Computed values

[PBEsol0] Bi2Te3 [R-3m], sheet, 3 layers: calculated minimum direct band gap = 1.274 eV [experiment: bulk Bi2Te3 (R-3m): smallest direct gap 0.18 eV]
[PBEsol] WSiC2 [P3m1, no. 156], under -0.5% of biaxial strain in the (0001) plane (on the ordered crystal's own axes): mean density of states in a window of roughly ±0.4 eV centred on E_F = 0.336 states/eV per atom
[PBEsol] zinc zirconate (11-20) [R3c, no. 161], 5.3 Å film: nearest-neighbor distance averaged over all atoms = 1.948 Å, slab thickness between the outermost nuclei = 4.599 Å, minimum nearest-neighbour distance = 1.838 Å
[PBE] VNb2CN2 [P-6m2], Mo substituting for V, 1 in 4: mean density of states in a window of roughly ±0.4 eV centred on E_F = 0.326 states/eV per atom
[TPSS] CuTe2I [P21/c]: calculated minimum direct band gap = 0.961 eV [experiment: optical gap 1.2 eV (single crystal, 298 K, spectral reflectance)]
[PBEsol] Sn2SSe, 2D sheet: VBM depth below vacuum = 4.29 eV
[PBEsol] C54-titanium disilicide (0 0 1), 8.6 Å film: WF = 3.53 eV [experiment: TiSi2 (Fddd): work function 4.53 eV (photoemission in ultrahigh vacuum)]
[PBE+D3(BJ)] ScNbPS2 [R3m, no. 160], 2D sheet, 2 layers: mean density of states in a window of roughly ±0.2 eV centred on E_F = 0.435 states/eV per atom
[PW91] Ga2AlPSb2 [P3m1, no. 156], neutral Sb vacancy (next to 4 Ga), 24-atom cell: mean density of states in a window of roughly ±0.4 eV centred on E_F = 0.162 states/eV per atom
[PET-OMat-S (machine-learned potential)] Cs2KAgF6 [Fm-3m, no. 225], Ba atom occupying a K lattice site, 1 in 4: substitutional energy = -4.14 eV
[PET-OMat-S (machine-learned potential)] CoAg [P63/mmc, no. 194]: E_form = 0.44 eV per atom
[WC] Zr3Al, (0001) film, about 10 Å thick, with Hf for the outermost Zr: mean density of states in a window of roughly ±0.2 eV centred on E_F = 1.438 states/eV per atom
[PW91] BN [P-6m2], sheet, 3 layers: VBM depth below vacuum = 5.82 eV
[SCAN] hcp Rh [P63/mmc], (10-11) surface, 12.3 Å film: mean density of states in a window of roughly ±0.2 eV centred on E_F = 1.573 states/eV per atom
[LDA] Ga2Al2PN3 [I-42m]: reciprocal of the direction-averaged inverse hole effective mass = 0.666 m_0, ΔH_mix relative to GaAlP2 (P-4m2) and GaAlN2 (P-4m2) = 211.4 meV atom⁻¹
[r2SCAN] GaAl4As5 (0 1 0) [Cm, no. 8], 8.0 Å film: calculated minimum direct band gap = 1.734 eV
[PBE] SnSiC2 (10-10) [P63mc, no. 186], 14.5 Å film: nearest-neighbor distance averaged over all atoms = 1.944 Å, slab thickness between the outermost nuclei = 13.57 Å, minimum nearest-neighbour distance = 1.738 Å
[PBEsol] In3PAs2 [I-4m2]: G_VRH = 27.88 GPa, modulus of elasticity (Hill average) = 72.23 GPa, C11 = 102.2 GPa, C12 = 27.92 GPa, C13 = 46.57 GPa, C33 = 82.84 GPa
[PBEsol] Sn2GeN4 [P21/m, no. 11]: G_VRH = 40.99 GPa, modulus of elasticity (Hill average) = 111.8 GPa, highest zone-center phonon frequency of the computed cell = 833.7 cm⁻¹, ΔH_mix relative to Ge3N4 (P63/m) and Sn3N4 (P63/m) = 35.81 meV atom⁻¹, Poisson's ratio (Voigt–Reuss–Hill average) = 0.363, empirically estimated Vickers hardness = 6.190 GPa
[r2SCAN] Hg6Se5Te [P3m1], neutral Hg vacancy (site 5 of 6), 36-atom cell: average displacement of first-nearest-neighbor atoms away from the defect site = -0.170 Å, greatest distance moved by any host atom = 0.258 Å
[LDA] GaAlNAs [P3m1, no. 156], Mg atom occupying a Ga lattice site (3-fold site), 12.5% Mg: mean density of states in a window of roughly ±0.4 eV centred on E_F = 0.090 states/eV per atom
[PBE] zirconium orthogermanate [I41/a, no. 88] (remark: doubtful: it includes the strain energy of another functional's geometry): E_form = -2.52 eV per atom
[r2SCAN] ZrSSe [P-3m1], sheet, 4 layers: calculated minimum direct band gap = 1.526 eV
[rev-vdW-DF2] B2CSe [R3m, no. 160]: V/N = 11.2 Å³/atom